Calculated properties

RbKMg$_2$P$_2$ (space group P4mm, tetragonal) by HLE17 -> calculated minimum direct band gap 2.484 eV
hafnon (HfSiO$_4$), +2% biaxial strain in the (001) plane by HSE06 hybrid DFT -> calculated minimum direct band gap 7.279 eV
YAlTe$_3$ (space group P2$_1$/m, monoclinic) by DFT-LDA -> calculated minimum direct band gap 0.982 eV
stannite Cu$_2$ZnSiTe$_4$ (space group I-42m, tetragonal), -1.2% biaxial strain in the (100) plane by HSE06 hybrid DFT -> calculated minimum direct band gap 1.125 eV [expt.: unstrained Cu2ZnSiTe4 (tetragonal, I-42m): band gap = 1.47 eV]
Al$_3$GaC$_2$O$_2$ (space group Fmm2, orthorhombic), +1.6% uniaxial strain along [010], other dimensions held by SCAN+rVV10 -> calculated minimum direct band gap 1.609 eV
CsCu2F3 (space group Immm) by evGW0@r2SCAN -> calculated minimum direct band gap 2.845 eV
ordered CdSe$_{0.6}$Te$_{0.4}$ (space group Imm2, orthorhombic) by evGW@r2SCAN -> calculated minimum direct band gap 1.399 eV [expt.: CdSe0.6Te0.4 (hexagonal, P63mc): band gap = 1.55 eV (film, optical absorption)]
ZrSn$_2$S$_5$Se (space group P3m1, trigonal), +0.8% biaxial strain in the (0001) plane by HSE06+D3(BJ) -> calculated minimum direct band gap 1.915 eV, energy difference ΔE with respect to the unstrained lattice 1.468 meV atom⁻¹, mean in-plane stress σ$_∥$ (positive = tensile) 1.315 GPa